Simulation summary

r2SCAN gives Mn on the Fe site (Mn(Fe)) in tetragonal FeIr2Pt [I-4m2] (1 in every 8 substituted) a unit cell dimension a of 3.839 Å, a unit cell dimension c of 7.651 Å, an average distance from the impurity site to the 12 nearest atoms of 2.723 Å and a relative variation of the volume per atom of 0.185 %.

HSE06 predicts that a neutral Y vacancy (8-fold site) in Y5Ru4Ga [P4/mmm] (40-atom cell, from the pure elements) (remark: doubtful: it includes the strain energy of another functional's geometry) has a defect formation enthalpy ΔHf of 6.0 eV.

HSE12s gives orthorhombic BaSr2Pd(001) [Cmcm] (15.5 Å thin film) (remark: doubtful: it includes the strain energy of another functional's geometry) an E_surf of 0.3 J/m2.

r2SCAN predicts that a film with its surfaces parallel to the (010) planes of Ba5ZnIn2 (ca. 7 Å thick, in the ordered crystal's own setting, outermost Ba sites occupied by Ca) has an electronic DOS in a window of about ±0.2 eV centered on the Fermi energy of 0.730 states/eV per atom.

rMS-RPBEl gives orthorhombic BaMgSi(010) [Pnma] (7.1 Å thin film) an ionization energy of 2.9 eV.

TM predicts that trigonal CaIn2Ge2 [P-3m1] has an electronic DOS in a window of about ±0.2 eV centered on the Fermi energy of 0.129 states/eV per atom.

PBEsol gives a neutral Hg vacancy (V(Hg)) in tetragonal CdHgGeSe4 [I-4] (35-site supercell, all Δμ = 0 relative to the elemental phases) a defect formation enthalpy ΔHf of 2.3 eV.

HSE06 gives a neutral U vacancy (V(U)) (site 1 of 2) in rhombohedral Ca3UO6 [R-3] (40-site supercell, all Δμ = 0 relative to the elemental phases) (remark: doubtful: it includes the strain energy of another functional's geometry) a defect formation enthalpy ΔHf of 23.1 eV.

r2SCAN+SOC gives Ti5Mo3 [Pmm2] a V/N of 16 Å³/atom.

HSE06 predicts that Sb on the Mo site (Sb(Mo)) (site 2 of 2) in beta-MgMoO4 [C2/m] (1 in every 4 substituted) has a computed largest gap near EF of 3.595 eV, a computed E_gap (HOMO-LUMO) of 0.715 eV, a net spin magnetic moment per cell of 1 μB and a largest single-site spin moment (m_max) of 0.408 μB. Experiment gives MgMoO4 (C2/m) an optical gap of 4.97 eV (the energy at which the edge's Urbach tails converge, from 100 to 500 K, by optical absorption, on a single crystal).

PBEsol predicts that rhombohedral Cu3Si2(10-11) [R-3m] (4.6 Å thin film) (remark: doubtful) has an electronic DOS in a window of about ±0.2 eV centered on the Fermi energy of 0.318 states/eV per atom.

r2SCAN gives tetragonal Ta5W4(110) [I4/mmm] (20.5 Å thin film) an E_surf of 2.9 J/m2.

GW (G0W0 from r2SCAN) gives tetragonal Ag2HgBr4 [I-42m] a computed largest gap near EF of 2.791 eV and a computed E_gap (HOMO-LUMO) of 2.791 eV.

HSE06 predicts that a neutral Bi vacancy (V(Bi)) in rhombohedral MoBiF6 [R-3] (32-site supercell, all Δμ = 0 relative to the elemental phases) (remark: doubtful: it includes the strain energy of another functional's geometry) has a defect formation enthalpy ΔHf of 2.1 eV.

r2SCAN gives Bi on the Te site (Bi(Te)) (next to 3 Cd and 1 Mg) in triclinic Mg2Cd2STe3 [P1] (1 in every 12 substituted) a net spin magnetic moment per cell of 1 μB and a largest single-site spin moment (m_max) of 0.282 μB.

PBEsol predicts that tetragonal Ir2CuO6(100) [P42/mnm] (4.5 Å thin film) has a computed electronic band gap of 0.0 eV.

PBEsol gives trigonal Ti9Zn3C2N [P-3m1] a formation energy per atom of -0.7 eV atom⁻¹.

r2SCAN predicts that Se on the I site (Se(I)) (6-fold site) in orthorhombic AgHgSI [Pmma] (1 in every 8 substituted) has a net spin magnetic moment per cell of 0.998 μB and a largest single-site spin moment (m_max) of 0.310 μB.

r2SCAN+SOC gives LaPtSi2 [Cmcm] a computed electronic band gap of 0.0 eV.

PBEsol predicts that Ge on the Si site (Ge(Si)) (6-fold site) in rhombohedral TiCoSi4 [R-3m] (1 in every 16 substituted) has an electronic DOS in a window of about ±0.4 eV centered on the Fermi energy of 0.343 states/eV per atom.

r2SCAN gives Nb5Mo4Cu [P4/mmm] a unit cell dimension a of 3.234 Å and a unit cell dimension c of 15.64 Å.

PBEsol predicts that tetragonal Sc2Mn2CSi2(100) [I4/mmm] (9.4 Å thin film) has a work function of 4.0 eV.

r2SCAN predicts that the (100) surface of La2AgGa2 [P4/mbm] (10.6 Å film) has a work function of 3.0 eV.

PBEsol gives orthorhombic Pd4Ni2Ge2Si(010) [Amm2] (10.9 Å thin film) an electronic DOS in a window of about ±0.2 eV centered on the Fermi energy of 0.394 states/eV per atom.

PBEsol gives a neutral Nb-on-Mo antisite in Nb3Mo3AgAl [R3] (32-atom cell) an electronic DOS in a window of about ±0.4 eV centered on the Fermi energy of 1.074 states/eV per atom.

rev-vdW-DF2 gives a film with its surfaces parallel to the (010) planes of Hf2ZrIn3 (t_film ≈ 13 Å, surface ∥ parent {110}_tet) a computed electronic band gap of 0.0 eV.

HSE06 predicts that a neutral La vacancy (V(La)) (15-fold site) in triclinic La3Pt3Ge [P-1] (28-atom simulation cell) has an electronic DOS in a window of about ±0.4 eV centered on the Fermi energy of 0.595 states/eV per atom.

LDA gives a film with its surfaces parallel to the (11-20) planes of InGaTe (~8 Å thick, outermost In replaced by Y) a work function of 4.3 eV.

HSE06 predicts that cubic RbBaHgBi(110) [F-43m] (11.9 Å thin film) has a mean distance to the closest neighbouring atom of 3.576 Å, a vertical distance between the film's topmost and bottommost nuclei of 10.26 Å and a minimum interatomic distance of 3.414 Å.

GAM predicts that orthorhombic Sc5Rh6Ga(001) [Immm] (20.0 Å thin film) (remark: doubtful: it includes the strain energy of another functional's geometry) has an E_surf of 1.8 J/m2.

PBEsol gives a neutral Ag vacancy (V(Ag)) in tetragonal Cs2AgF5 [P4/mmm] (32-atom simulation cell) (remark: doubtful: the cell isn't fully relaxed) a net spin magnetic moment per cell of 0.333 μB and a largest single-site spin moment (m_max) of 0.368 μB.

r2SCAN gives rhombohedral MgNi6Ga8(10-11) [R-3] (11.2 Å thin film) a computed electronic band gap of 0.0 eV.